Simulation summary

compound; symmetry; case; observed; theory; remark; result
Ta₃WCo₁₂; Im-3m, no. 229; -; -; r2SCAN; -; "largest atomic moment 0.74 μB; magnetisation 0.39 T; size of the spin polarisation at Fermi level 88 %; lead of parallel spins over the best other order 27 meV per magnetic atom"
MgBeSn₂P₄; I-4, no. 82; substitutional Ga impurity at the Sn site; -; derived from HSE06, and from the study of a defect (r2SCAN, against HSE06's band edges, with one trapped carrier's self-interaction removed); -; distance of the dopant's acceptor level from the nearer band edge 0.16 eV
Nb3Pd7Te2; Immm; (001) surface; -; RPBE; -; adsorption energy of H by RPBE -0.03 eV
Ba₂AsF; R-3m, no. 166; (0001)-oriented surface; -; r2SCAN+rVV10; -; "semilocal ionisation energy 2.49 eV; semilocal electron affinity 1.27 eV"
CaTaSbO₆; Pna2₁, no. 33; -; -; r2SCAN; -; volume 12 Å³ per atom
SrAu; Cmcm, no. 63; -; -; a learned potential, on slabs that it relaxed and DFT didn't; -; "mean surface energy of the equilibrium shape, from slabs that a learned potential relaxed and DFT didn't 0.69 J/m²; share of the equilibrium shape on its main form of face, from slabs that a learned potential relaxed and DFT didn't 45 %; flatness of the equilibrium shape, from slabs that a learned potential relaxed and DFT didn't 1.12; elongation of the equilibrium shape, from slabs that a learned potential relaxed and DFT didn't 1.04; sphericity of the equilibrium shape, from slabs that a learned potential relaxed and DFT didn't 0.92"
MoNiPd; Pmmn; -; -; r2SCAN; -; formation energy 0.0 eV per atom
Ag₇MnO₁₂; F-43m, no. 216; -; -; r2SCAN; -; "density 6.58 g/cm³; energy above competing phases 77 meV/atom; cohesive energy 3.21 eV/atom; states at Fermi level 0.45 per eV per atom"
Ti3(BO3)4; R-3; (0001) surface; -; r2SCAN+rVV10; -; "semilocal ionisation energy 8.23 eV; semilocal electron affinity 5.63 eV"
TiTc; Pm-3m, no. 221; (111)-oriented surface; -; r2SCAN; -; surface energy 2.9 J/m²
Zr₁₀Ta₇C₁₆O₂; P-3m1, no. 164; (0001)-oriented surface; -; r2SCAN; -; work function 5.2 eV
Cu₂Au₇; P-31m, no. 162; neutral Cu-site vacancy, Cu-rich chemical potentials; -; r2SCAN; -; formation energy 0.5 eV
Ti₂TaPbC₂; P6₃/mmc, no. 194; (0001)-oriented surface; -; r2SCAN; -; work function 4.6 eV
TiFeCo₂Sb₂; P-4m2, no. 115; -; -; r2SCAN; -; "shear modulus 68 GPa; Young's modulus 175 GPa"
BaAu2O4; Pnma; -; -; HSE06; -; computed least direct gap 3.82 eV
KNaSb(AsF₆)F₄; P1, no. 1; -; -; HSE06; -; "computed least direct gap 4.99 eV; computed band gap with spin-orbit coupling 4.91 eV"
MgZn₈As₂Se₆; Imm2, no. 44; -; -; r2SCAN+rVV10; -; "density 5.18 g/cm³; cohesive energy 2.88 eV/atom"
Mn₁₀RhPd₃₃I₂; Amm2, no. 38; -; -; r2SCAN; -; formation energy -0.3 eV per atom
SrHfO3; Pnma; -; formation enthalpy -3.697 eV/atom (298 K, Kubaschewski's thermochemical tables); r2SCAN+rVV10; -; formation energy -3.7 eV per atom
C₃AsN₃F₈; C2/c, no. 15; (111)-oriented surface; -; r2SCAN+rVV10; perhaps lowered by a distortion; surface energy 0.1 J/m²
Li₂₁Pd₁₆H₂₁; I4/mmm, no. 139; -; -; r2SCAN; -; "elongation of the equilibrium shape 1; flatness of the equilibrium shape 2.17; share of the equilibrium shape on its main form of face 53 %; mean surface energy of the equilibrium shape 0.53 J/m²; formation energy of a 5 nm particle -0.379 eV per atom; sphericity of the equilibrium shape 0.76"
MgNiIr₅CdB₂; P2/m, no. 10; (201)-oriented surface, slab: large; -; r2SCAN; -; "adsorption energy of H2O by r2SCAN -1.02 eV; adsorption energy of NH3 by r2SCAN -1.37 eV; adsorption energy of H2O less that of NH3 by r2SCAN 0.35 eV"
wurtzite AlN; P63mc; -; bulk modulus 202 GPa (wurtzite); LDA; -; bulk modulus 211 GPa
Zn2NCl; Pna21; -; -; r2SCAN+rVV10; -; bulk modulus 57 GPa